DFT results

PbSnTeSe [P4/nmm] | r2SCAN+rVV10 | calculated energy gap: 0.06 eV
Ag2PdWS4 [P-42m], (100) surface | r2SCAN | surface energy: 0.34 J m-2
Sc3TiB8 [Cmmm] | r2SCAN | bulk modulus B: 197 GPa
TaW₂B(151) surface [Cmcm] | r2SCAN | surface energy: 3.82 J m-2
W₂₃Si₄₄Bi₈As₂ [P4/mmm] | r2SCAN | cell volume per atom: 15.7 A^3/atom
La₅InS₄ [I4/m] | PBEsol | net spin moment: 0.00 Bohr magnetons per atom
MnPtO4 [I41md] | r2SCAN | calculated density: 8.65 g cm⁻³ | decomposition energy ΔEd (compound minus competing phases): 21 meV/atom | cohesive energy: 4.65 eV atom⁻¹
AcOI [Imm2] | r2SCAN+rVV10 | net spin moment: 0.00 Bohr magnetons per atom
LaIr₄Sn₂GeSb₉ [P1] | r2SCAN+rVV10 | bulk modulus B: 112 GPa
Th₂Sn₅N₂ [I4/mmm] | r2SCAN+rVV10 | formation energy per atom: -0.82 eV atom⁻¹
ScHfCo₄ [F4̄3m], spin polarization neglected | r2SCAN | formation energy per atom: -0.15 eV atom⁻¹
TaWAs₂ [P6̄m2] | r2SCAN+rVV10 | formation energy per atom: -0.27 eV atom⁻¹
pyrochlore Dy₂Sn₂O₇ | r2SCAN (remark: 4f moments left out) | net spin moment: 0.00 Bohr magnetons per atom
CsZnGaAs2 [Pnma] | HSE06+D3 | calculated minimum direct energy gap: 0.90 eV | calculated density: 5.90 g cm⁻³ | decomposition energy ΔEd (compound minus competing phases): 48 meV/atom
InGaGeAs₂ [Imm2] | r2SCAN+rVV10 | formation energy per atom: -0.26 eV atom⁻¹
1T'-MoTe₂ | r2SCAN+rVV10 | formation energy per atom: -0.29 eV atom⁻¹ [observed: formation enthalpy -84 kJ/mol (powder, 298.15 K, quoted from O'Hare and Hope)]
PtSnSe(010) surface [Pca2₁] | r2SCAN+rVV10 | ionization potential (IP): 5.53 eV
Ba₈PtHf₇O₂₄ [P3̄m1] | r2SCAN | calculated density: 8.19 g cm⁻³ | decomposition energy ΔEd (compound minus competing phases): 25 meV/atom | cohesive energy: 6.76 eV atom⁻¹
GaSi₂P [R3m] | G0W0 with spin-orbit coupling | calculated energy gap: 1.63 eV
Ba₃P(0001) surface [R3̄m] | r2SCAN+rVV10 | surface energy: 0.31 J m-2
Sr2Al2TiGeO6(BO3)2 [P-3] | r2SCAN | formation energy per atom: -2.96 eV atom⁻¹
MgZr2N3 [C2/c], wavelength: 555, thickness: 200 | PBEsol | a*: -6 | b*: -20 | chroma C*: 21 | fraction of incident solar radiation absorbed by a flat surface: 52 % | T_vis (daylight, 200 nm thick film): 8 % | width of the photon-energy range with indefinite permittivity: 0.26 eV
Rb2WO2F4 [Ama2] | HSE06 | calculated energy gap: 5.81 eV
RaNbO3 [Pm-3m] | r2SCAN | ΔR between polarizations at 633 nm: 0 points
Na4MgN [P4/nmm] | r2SCAN | cell volume per atom: 24.6 A^3/atom
Rh₂Te [I4/mmm], spin-orbit: if heavy | the bands' velocities (r2SCAN, with PBEsol's spin-orbit correction) | intraband plasma energy at the r2SCAN level: 4.69 eV
Pb7Bi4Se13 [C2/m] | r2SCAN+rVV10 | highest principal lattice thermal conductivity (LTC) at 300 K from an r2SCAN phonon BTE calculation: 0.94 W/(m K)
YIrH₆ [R3̄m] | r2SCAN | cell volume per atom: 8.6 A^3/atom
NbV₃O₈ [Immm] | r2SCAN+U | largest local moment: 1.42 μB | spontaneous magnetization: 0.37 T | E(lowest non-FM order) − E(FM): 7 meV per magnetic atom
rock-salt PaN | r2SCAN | calculated density: 13.46 g cm⁻³ | decomposition energy ΔEd (compound minus competing phases): -160 meV/atom | cohesive energy: 7.32 eV atom⁻¹ | total DOS at the Fermi energy: 0.55 per eV per atom
(BF3)(PF3) [P1] | r2SCAN+rVV10 | shear modulus: 4 GPa | modulus of elasticity in tension: 11 GPa
NaLaMn₂As₂O [P4/nmm], temperature: 300 | r2SCAN | Γ_4ph/Γ_total of heat-carrying phonons at 300 K (r2SCAN, BTE): 7.1 % | phonon mean free path at 50% cumulative lattice thermal conductivity at 300 K (BTE, r2SCAN): 23.9 nm